Calculated properties

formula & symmetry & system & functional & remark & mean atomic volume [A^3/atom] & measured \\
\hline
Cs2ZnF4 & I4/mmm & - & HSE & - & 19.4 & - \\
monoclinic K$_4$H$_2$O$_2$BrCl & Pm, monoclinic & - & SevenNet-l3i5 (machine-learned potential) & - & 23.2 & - \\
L12 Pt3In & Pm-3m & - & SG4 & - & 15.9 & volume = 15.86 Å³/atom (diffraction) \\
Co3Ag2Ru3 & P3m1 & - & PET-OMat-S (machine-learned potential) & not the ground state & 13.7 & - \\
orthorhombic CaPtPb$_2$O$_6$ & Cmmm, orthorhombic & uniaxially strained by +1.5% along [100] & r²SCAN & - & 14.2 & - \\
hexagonal ZnMoN$_2$ & P6$_3$/mmc, hexagonal & ε$_{biax}$ = -0.5% in the (0001) plane & SevenNet-0 (machine-learned potential) & - & 9.6 & - \\
Pt3CuAl2 & P3m1 & +1.2% biaxial strain in the (0001) plane & r2SCAN+D3(BJ)-ATM & - & 14.7 & - \\
tetragonal Ti$_2$SiSn & I$\bar{4}$m2, tetragonal & - & optPBE-vdW & - & 17.3 & - \\
C49 zirconium disilicide & - & uniaxially strained by -1.5% along [100] & PET-OMat-S (machine-learned potential) & - & 16.8 & unstrained ZrSi2 (Cmcm): volume = 16.71 Å³/atom (diffraction) \\
monoclinic BaSrCaB$_2$O$_6$ & Cm, monoclinic & - & r2SCAN+D3(BJ) & - & 13.1 & - \\
SrHfPt & P4/nmm & - & HSE12s & - & 27.5 & - \\
Ca3CdO4 & Pmmm & -0.5% biaxial strain in the (001) plane & r²SCAN & - & 13.5 & - \\